First-principles data

| crystal | space group | case | experiment | functional | remark | result |
|---|---|---|---|---|---|---|
| 1T'-tungsten ditelluride | P21/m, no. 11 | atomically thin sheet, 2 layers | WTe2 (Pmn21): work function = 4.9 eV ((001) face, laser ARPES) | r2SCAN+rVV10 | - | work function φ 4.67 eV |
| Fr3As (0001) surface | P63/mmc, no. 194 | 5.7 Å film | - | HISS | - | calculated E_g^dir 0.640 eV |
| V3Ru4Zn (11-20) surface | R-3m, no. 166 | 10.5 Å film | - | DFT-r2SCAN | - | mean density of states in a window of roughly ±0.2 eV centred on E_F 0.650 states/eV per atom |
| BaPtZn | P63/mmc, no. 194 | neutral platinum vacancy defect (v_Pt), 24-atom cell, from the pure elements | - | DFT-r2SCAN | - | energy of formation 2.04 eV |
| beryllium oxide | P63/m, no. 176 | neutral interstitial helium atom (He_i), 36-atom cell | undoped BeO (P63mc): band gap = 10.59 eV (ground-state structure, not zinc-blende; at Γ) | DFT-HSE06 | - | calculated max. energy gap near E_F 8.741 eV; calculated gap between the highest occupied and lowest unoccupied levels 8.741 eV |
| Co2AgCu | R3m | (11-20) surface, 6.5 Å film | - | DFT-HSE06 | - | calculated band gap E_g 0.00 eV |
| CdZn5S5Se | R3, no. 146 | - | - | DFT-r2SCAN | - | a 6.745 Å; lattice parameter c 19.17 Å |
| CsPdTe | C2/m | (010) surface, 6.9 Å film | - | DFT-HSE06 | - | E_vac − E_CBM 2.98 eV |
| InGaO2 | R-3m | (11-20) surface, 4.5 Å film | - | HISS | - | E_vac − E_VBM 4.48 eV |
| CaMgGe | P4/nmm | (100) surface, 13.1 Å film | - | PET-OMat-S+D3(BJ) (machine-learned potential) | - | E_surf 1.12 J m-2 |
| VMo2TaS8 | Pmm2, no. 25 | neutral sulfur vacancy defect (Va_S) (next to 2 Mo and 1 V), 24-atom cell, from the pure elements | - | DFT-PBEsol | doubtful: it includes the strain energy of another functional's geometry | energy of formation 3.06 eV |
| SrMgLaIn (110) surface | F-43m, no. 216 | 14.0 Å film | - | DFT-r2SCAN | - | work function φ 3.20 eV |
| MgGa2SeSTe2 | P1, no. 1 | - | - | MACE-MPA-0 (machine-learned potential) | - | G_H 16.75 GPa; polycrystalline Young's modulus (Hill) 42.71 GPa; highest phonon frequency at q = 0 for the cell used in the calculation 300.0 cm^-1; excess enthalpy over a mechanical mixture of P1 MgGa2Se2Te2 and P1 MgGa2S2Te2 -0.096 meV atom⁻¹; Poisson's ratio (Voigt–Reuss–Hill average) 0.275; polycrystalline longitudinal sound velocity 3.533 km/s |
| KRbMnF5 | Pmmm, no. 47 | - | - | DFT-r2SCAN | - | G_H 12.00 GPa; polycrystalline Young's modulus (Hill) 31.26 GPa; maximum atom-resolved spin moment 3.727 μ_B; Poisson's ratio (Voigt–Reuss–Hill average) 0.302; polycrystalline longitudinal sound velocity 3.642 km/s; aggregate shear-wave velocity V_S 1.939 km/s |
| L21 Co2FeSi | - | iron-site gallium (Ga_Fe), 1 in 8 | - | DFT-r2SCAN | - | mean density of states in a window of roughly ±0.4 eV centred on E_F 0.234 states/eV per atom; spin polarization P close to the Fermi level 20.44 %; net spin magnetisation per cell 42.97 μ_B; maximum atom-resolved spin moment 3.111 μ_B |
| BaV2F6 | P-31m | (10-11) surface, 14.3 Å film | - | DFT-r2SCAN | not the ground state | maximum atom-resolved spin moment 2.433 μ_B |